Task: estimate the r2SCAN+rVV10 result for Be3ZnSe4 [#215].
Answer: bulk modulus 78 GPa

Task: estimate the r2SCAN+rVV10 result for the (101) surface plane of Cs2O2Br [#12].
Answer: surface energy 0.24 J/m²

Q: What does Boltzmann equation in r2SCAN, with Cu's mass set to 16 give for ZrCu2Te2Se [#12] (temperature: 300, mass of: Cu, mass: 16.0)?
A: The mean lattice thermal conductivity at 300 K by the Boltzmann equation in r2SCAN, with one element's mass changed is 4.33 W/(m K), the lattice thermal conductivity in its best direction at 300 K by the Boltzmann equation in r2SCAN, with one element's mass changed is 6.77 W/(m K), the lattice thermal conductivity in its worst direction at 300 K by the Boltzmann equation in r2SCAN, with one element's mass changed is 2.38 W/(m K), the ratio of the best direction's lattice thermal conductivity to the worst's at 300 K by the Boltzmann equation in r2SCAN, with one element's mass changed is 2.85, the mean lattice thermal conductivity with one isotope of each element at 300 K by the Boltzmann equation in r2SCAN, with one element's mass changed is 4.38 W/(m K) and the mean width of the phonons, as a share of their frequency, at 300 K by the Boltzmann equation in r2SCAN, with one element's mass changed is 2.50 %.

Task: estimate the r2SCAN result for 413 MAX phase Ti4AlN3.
Answer: resistivity at 300 K 45.3 μΩ cm
Experiment gives Ti4AlN3 (P63/mmc) a resistivity of 261 μΩ cm (295 K, research group's compilation).

Q: What does r2SCAN give for CsCl-type AgSc?
A: The bulk modulus is 89 GPa.

Task: estimate the r2SCAN result for SnNi2Ho2 [#127] (remark: 4f moments left out).
Answer: net magnetic moment 0.00 μB per atom

Task: estimate the HSE06 result for trimanganese tellurate [#148].
Answer: calculated least direct gap 2.51 eV and calculated band gap with spin-orbit coupling 2.51 eV
When it is measured, the band gap is 2.6 eV (powder, UV-vis diffuse reflectance).

Task: estimate the r2SCAN result for the (100) surface plane of Al5In3O12 [#230] (remark: may be polar).
Answer: surface energy 2.03 J/m²

Q: What does G0W0@r2SCAN, with spin-orbit coupling where it matters, averaged at 300 K, over all directions give for SrSbO2Cl [#63]?
A: The mean hole mass by G0W0 is 2.561 mₑ.

Task: estimate the DD-r2SCANH with spin-orbit coupling result for TiBaN2 [#129].
Answer: calculated band gap 1.83 eV

Task: estimate the r2SCAN+rVV10 result for Li5YS4 [C2/m] (temperature: 300).
Answer: lattice thermal conductivity in its best direction at 300 K by the Boltzmann equation in r2SCAN 2.38 W/(m K), mean lattice thermal conductivity with one isotope of each element at 300 K by the Boltzmann equation in r2SCAN 2.07 W/(m K), share of the heat-carrying phonons' scattering that is by four-phonon collisions at 300 K by the Boltzmann equation in r2SCAN 18.8 %, free path beyond which half of the heat is carried at 300 K by the Boltzmann equation in r2SCAN 15.5 nm, lattice thermal conductivity along a at 300 K by the Boltzmann equation in r2SCAN 1.83 W/(m K) and lattice thermal conductivity along b at 300 K by the Boltzmann equation in r2SCAN 2.38 W/(m K)

Task: estimate the r2SCAN+rVV10 result for the (10-1) surface plane of Sc5As2Se4 [#12].
Answer: work function 3.84 eV

Task: estimate the Eliashberg theory (on r2SCAN's linear response, with PBEsol's spin-orbit correction) result for ReSc2Si2 [#127].
Answer: product of λ and the phonons' mean square energy in r2SCAN, with any correction for spin-orbit coupling 273 meV² and logarithmic mean energy of the phonons that couple in r2SCAN, with any correction for spin-orbit coupling 19.5 meV

Q: What does r2SCAN, with independent particles give for V3Bi2Ca3O14 [#2]?
A: The film's extinction coefficient k at 365 nm is 0.13 and the film's refractive index n at 365 nm is 2.49.

Task: estimate the HSE06 result for tellurium(IV) fluoride [#19].
Answer: calculated least direct gap 5.91 eV

Q: What does ensemble Monte Carlo (on r2SCAN's valleys corrected by HSE06, with an input set by hand) give for Ag2MgGeS4 [I-4] (bands: hse06, direction: fastest, kelvin: 300, field: 100, length: 50, mass: 0.24, screening: 0.07) (remark: with an input chosen by hand)?
A: The mean velocity of electrons over their first 50 nm at 100 kV/cm is 1.48 10⁷ cm/s and the electron mobility along the field by Monte Carlo is 270 cm²/(V s).

Task: estimate the r2SCAN result for RuCo3Sc4 [#123].
Answer: volume 15.8 Å³ per atom

Task: estimate the AMSET without the carriers' screening of phonons (r2SCAN's bands fitted to HSE06's, with spin-orbit coupling) result for magnesium carbodiimide [#166].
Answer: mobility of holes at 600 K by AMSET 2 cm²/(V s), peak power factor with holes at 600 K by AMSET 4.6 μW/(cm K²), Seebeck coefficient with 10¹⁹ holes per cm³ at 600 K by AMSET 496 μV/K, peak figure of merit with holes at 600 K for an assumed lattice 0.22, mobility of holes at 600 K by AMSET along the second-best axis 2 cm²/(V s) and rate at which polar phonons scatter holes in the pure crystal at 600 K 514.2 per ps

Q: What does r2SCAN+rVV10 give for TiCuTlS3 [#11]?
A: The density is 5.63 g/cm³, the energy above competing phases is -3 meV/atom and the cohesive energy is 4.44 eV/atom.

Task: estimate the HSE06 result for Nd2Mn3Sb4S12 [P-1] (remark: 4f levels left out).
Answer: calculated least direct gap 2.03 eV

Task: estimate the HSEsol result for SnCdAg2Te4 [#121].
Answer: net magnetic moment 0.00 μB per atom

Task: estimate the r2SCAN result for the (11-20) surface of CaNiZn [P-62m] (no spin).
Answer: surface energy 1.00 J/m²

Task: estimate the at 1550 nm, r2SCAN carried to HSE06's gap by Miller's rule result for Pb4SiS6 [#9] (wavelength: 1550).
Answer: largest phase-matched effective d at 1550 nm 15.54 pm/V, phase-matched d²/n³ at 1550 nm 10.77 pm²/V², powder's d at 1550 nm 15.48 pm/V and largest d for like polarisations at 1550 nm 22.41 pm/V

Q: What does r2SCAN give for KAgZrTe3 [P21/m]?
A: The net magnetic moment is 0.00 μB per atom.